compound; symmetry; case; functional; remark; result; observed
skutterudite As12CeFe4; -; -; optPBE-vdW; -; "calculated widest gap near the Fermi level 0.284 eV; calculated gap between filled and empty levels 0.284 eV"; band gap 0.01 eV (filled skutterudite, polycrystal, resistivity)
InGa3Al2N6; P31m; -; HSE06 hybrid DFT; -; "calculated widest gap near the Fermi level 3.376 eV; calculated gap between filled and empty levels 3.376 eV"; -
O11SrTa4; P6322; substitutional silver on the tantalum site (Ag(Ta)) (site 1 of 2), 1 in every 8 substituted; TPSSh; -; "calculated widest gap near the Fermi level 2.748 eV; calculated gap between filled and empty levels 1.608 eV"; -
2H-gallium(III) phosphide; -; -; DD-RSH-CAM; -; "calculated widest gap near the Fermi level 2.293 eV; calculated gap between filled and empty levels 2.293 eV"; GaP (P63mc): band gap 2.19 eV (nanostructure, film, 10 K, photoluminescence excitation)
K2P3; Fmmm; neutral P vacancy (4-fold site), 30-atom cell; r²SCAN+D3(BJ)-ATM; doubtful; calculated widest gap near the Fermi level 0.435 eV; -
2H-copper(I) aluminate; -; substitutional arsenic on the aluminum site (As(Al)), 1 in every 8 substituted; DFT (PBEsol); -; "calculated widest gap near the Fermi level 1.299 eV; calculated gap between filled and empty levels 1.299 eV"; -
Mg5O6Zn; R32; substitutional hydrogen on the oxygen site (H(O)) (site 1 of 3), 1 in every 24 substituted; DFT-LDA; -; "calculated widest gap near the Fermi level 2.871 eV; calculated gap between filled and empty levels 0.000 eV"; -
Ga2In2N5Sc; Cm; neutral indium antisite on the gallium site (In(Ga)) (site 2 of 2), calculated in a cell of 30 atoms; MGGAC; -; "calculated widest gap near the Fermi level 1.585 eV; calculated gap between filled and empty levels 1.585 eV"; -
AlGaInP3; P21; -; HSE06 hybrid DFT; -; "calculated widest gap near the Fermi level 2.251 eV; calculated gap between filled and empty levels 2.251 eV"; -
CoCrLi2O4; P2/m; substitutional iron on the cobalt site (Fe(Co)), 1 in every 8 substituted; DFT (PBEsol); -; "calculated widest gap near the Fermi level 0.293 eV; calculated gap between filled and empty levels 0.293 eV"; -
Pb6S4SeTe; Cm; -; DFT-LDA; -; "calculated widest gap near the Fermi level 0.795 eV; calculated gap between filled and empty levels 0.795 eV"; -
CsRbAuP; P2_1/m; K replacing Rb, site fraction 1/8; r2SCAN meta-GGA; -; "calculated widest gap near the Fermi level 0.976 eV; calculated gap between filled and empty levels 0.976 eV"; -
Ga5InSb6; P-4m2; substitutional mercury on the gallium site (Hg(Ga)) (site 3 of 3), 1 in every 10 substituted; HSE06 hybrid DFT; -; "calculated widest gap near the Fermi level 0.298 eV; calculated gap between filled and empty levels 0.000 eV"; -
K2PbSn2Se4; C2/m; Sb substituting for Sn, 1 in 12; BLYP+D3; -; "calculated widest gap near the Fermi level 0.545 eV; calculated gap between filled and empty levels 0.000 eV"; -
cubic Y2O3; Ia-3; In substituting for Y (site 1 of 2), 1 in 16; HSEsol; -; "calculated widest gap near the Fermi level 5.019 eV; calculated gap between filled and empty levels 5.019 eV"; undoped Y2O3 (Ia-3): band gap 5.6 eV (approximate)
As2Ga4PSb; P-4m2; -; HSE06 hybrid DFT; -; "calculated widest gap near the Fermi level 1.150 eV; calculated gap between filled and empty levels 1.150 eV"; -
InGa6As7; Cm; -; HSE06 hybrid DFT; -; "calculated widest gap near the Fermi level 0.886 eV; calculated gap between filled and empty levels 0.886 eV"; -
BaPd2S4; P21/m; substitutional antimony on the sulfur site (Sb(S)) (next to 1 S), 1 in every 16 substituted; HSE06 hybrid DFT; -; "calculated widest gap near the Fermi level 0.543 eV; calculated gap between filled and empty levels 0.543 eV; net spin moment of the cell 1 μB; largest spin moment on one atom 0.258 μB"; -
F5OSn2; C2/m; substitutional sulfur on the oxygen site (S(O)), 1 in every 4 substituted; RS-DDH; -; "calculated widest gap near the Fermi level 4.819 eV; calculated gap between filled and empty levels 4.819 eV"; -
barium tungsten oxide; C2/c; -; HSE06@PBE; -; "calculated widest gap near the Fermi level 6.477 eV; calculated gap between filled and empty levels 6.477 eV"; -
AlCu2GaTe4; I-42m; -; HSE06 hybrid DFT; -; "calculated widest gap near the Fermi level 1.070 eV; calculated gap between filled and empty levels 1.070 eV"; AlCu2GaTe4 (alloy, I-42d): band gap 1.45 eV (nanostructure)
PSbSnZn; I212121; -; HSE06 hybrid DFT; -; "calculated widest gap near the Fermi level 0.505 eV; calculated gap between filled and empty levels 0.505 eV"; -
Al3Ga4InP8; P-4m2; neutral hydrogen at an interstitial site (H(i)), calculated in a cell of 32 atoms; HSE06 hybrid DFT; -; "calculated widest gap near the Fermi level 0.939 eV; calculated gap between filled and empty levels 0.000 eV"; -
Ba2SrTeO6; R-3; -; mBJ; -; "calculated widest gap near the Fermi level 5.087 eV; calculated gap between filled and empty levels 5.087 eV"; -
AlIn2PSb2; I-4m2; substitutional silicon on the aluminum site (Si(Al)), 1 in every 5 substituted; r2SCAN meta-GGA; -; "calculated widest gap near the Fermi level 0.403 eV; calculated gap between filled and empty levels 0.000 eV"; -
Cd4ZnTe5; I-4; neutral Zn interstitial, 30-atom cell; DD-PBE0+SOC; -; "calculated widest gap near the Fermi level 1.160 eV; calculated gap between filled and empty levels 1.160 eV"; Cd0.8Zn0.2Te (alloy, F-43m): optical gap 1.57 eV (300 K, transmission cut-on energy, optical transmission)
Zn2NBr; Pna21; P substituting for N, 1 in 8; DD-RSH-CAM; -; "calculated widest gap near the Fermi level 3.411 eV; calculated gap between filled and empty levels 3.411 eV"; undoped Zn2NBr (Pna21): band gap 3.28 eV
ZnSnSb2; I-42d; V substituting for Sn, 25% V; HSE06 hybrid DFT; doubtful: the moment doesn't fit the electron count, so bands are partly filled on this k-mesh; "calculated widest gap near the Fermi level 0.739 eV; calculated gap between filled and empty levels 0.000 eV; net spin moment of the cell 2 μB; largest spin moment on one atom 2.248 μB"; undoped ZnSnSb2 (I-42d): band gap 0.4 eV
CdHgSSe; Cm; neutral cadmium antisite on the mercury site (Cd(Hg)) (next to 3 S and 1 Se), calculated in a cell of 32 atoms; HSE06 hybrid DFT; -; "calculated widest gap near the Fermi level 0.871 eV; calculated gap between filled and empty levels 0.871 eV"; -
magnesium fluorozirconate; Fm-3m; substitutional bismuth on the zirconium site (Bi(Zr)), 1 in every 4 substituted; HISS; -; "calculated widest gap near the Fermi level 5.054 eV; calculated gap between filled and empty levels 1.992 eV; net spin moment of the cell 1 μB; largest spin moment on one atom 0.241 μB"; -
HgS4Zn3; P-43m; substitutional cadmium on the mercury site (Cd(Hg)), 1 in every 4 substituted; DFT (PBEsol); -; "calculated widest gap near the Fermi level 1.361 eV; calculated gap between filled and empty levels 1.361 eV"; -
Cd2Hg2SSe3; Pm; -; HSE06 hybrid DFT; -; "calculated widest gap near the Fermi level 0.643 eV; calculated gap between filled and empty levels 0.643 eV"; -